HSE06 run on BiGa5P4 [R3m, no. 160] finished: volume per atom = 22.4 Å3/atom
r2SCAN run on MgHgTe2 [Pmn21], at 4 GPa (remark: doubtful: two programs disagree under PBEsol) finished: volume per atom = 31.8 Å3/atom
PBEsol run on Al3GaN2P2 [Cmm2, no. 35] finished: volume per atom = 14.9 Å3/atom
LDA run on In2Te [C2/m, no. 12], -4.5% (001) biaxial strain finished: volume per atom = 28.1 Å3/atom
MACE-MPA-0 (machine-learned potential) run on AgIn2LiSe4 [I-4, no. 82] finished: volume per atom = 28.0 Å3/atom
LDA run on Ba2CdBi2 [Cmc21] finished: volume per atom = 37.1 Å3/atom
SevenNet-0 (machine-learned potential) run on NaBaBO3 [C2/m] finished: volume per atom = 14.1 Å3/atom [measured: volume = 13.51 Å³/atom (diffraction)]
r2SCAN run on In6GaAs3Sb4 [Cm], at 4 GPa finished: volume per atom = 29.1 Å3/atom